Formula & Space group & Theory & Remark & Result & experiment \\
\hline
Cu2CrO5 & C2/c & HSE06 & - & ΔE_f -1.00 eV atom⁻¹ & - \\
Fe₇Ge & I4/mmm & r2SCAN & - & net magnetic moment μ 2.32 μ_B/atom & - \\
ZnMnCaP₂ & P3m1 & r2SCAN & - & net magnetic moment μ 0.00 μ_B/atom & - \\
(0001) Mo₄MnCoNiB₇N₇SeS₇Br₃Cl₃ surface & P3̄ & r2SCAN+rVV10 & - & surface energy σ 0.12 J/m^2 & - \\
CO₂-III & Cmce & HSE06 & - & calculated energy gap 8.28 eV & - \\
FeOs & P-6m2 & r2SCAN & - & ΔE_f 0.16 eV atom⁻¹ & - \\
V₂ZrS₅ & P4/mmm & r2SCAN+rVV10 & - & atomic volume 17.2 Å^3/atom & - \\
GaBiO₃ & P1 & r2SCAN & - & atomic volume 13.0 Å^3/atom & - \\
Pd₃H₂ & R3̄c & r2SCAN & - & ΔE_f -0.07 eV atom⁻¹ & - \\
cubic Ag2O & Pn-3m & r2SCAN & - & ΔE_f -0.15 eV atom⁻¹ & formation enthalpy = -31.05 kJ/mol (298.15 K) \\
MoVNaKO₆ & P4/nmm & r2SCAN & the magnetic order is undecided & net magnetic moment μ 0.00 μ_B/atom & - \\
AlZn₃As₃ & P4̄m2 & r2SCAN+rVV10 & - & ΔE_f -0.30 eV atom⁻¹ & - \\
LiBC & P6₃/mmc & r2SCAN & - & bulk modulus 159 GPa & - \\
Ba₃B₂Se₆ & R3̄c & r2SCAN & - & net magnetic moment μ 0.00 μ_B/atom & - \\
Pb₃Se₄ & I2₁2₁2₁ & r2SCAN+rVV10 & - & crystal density 7.86 g cm⁻³; energy relative to competing phases 167 meV/atom; atomization energy per atom 3.28 eV atom⁻¹; electronic DOS g(E_F) 0.10 per eV per atom & - \\
AlInSr₂O₅ & P2₁/c & r2SCAN & - & atomic volume 14.0 Å^3/atom & - \\
Zr₃N₄ & P6₃/m & r2SCAN & - & atomic volume 17.0 Å^3/atom & Zr3N4 (I-43d): volume = 10.94 Å³/atom (diffraction) \\
RuGa₂O₅ & P1̄ & r2SCAN & - & maximum local moment m_max 1.13 μ_B; volume magnetization μ_0M 0.00 T; FM stabilisation energy against the most favourable competing order -24.7 meV per magnetic atom & - \\
Mn₄WNb & F4̄3m & r2SCAN & - & modulus of elasticity in shear 88 GPa; Young's modulus E 211 GPa & - \\
FeMnGe & P3̄m1 & r2SCAN & - & ΔE_f -0.06 eV atom⁻¹ & - \\
SnGaCa₂N₃ & Pnma & r2SCAN & - & atomic volume 14.8 Å^3/atom & - \\
CuNdO₃ & R3̄c & HSE06 & 4f levels left out & calculated energy gap 1.93 eV & - \\
Ca3Sc & I-43m & r2SCAN & - & net magnetic moment μ 0.17 μ_B/atom & - \\
YFeSc2O6 & Pc & r2SCAN+U & - & ΔE_f -3.35 eV atom⁻¹ & - \\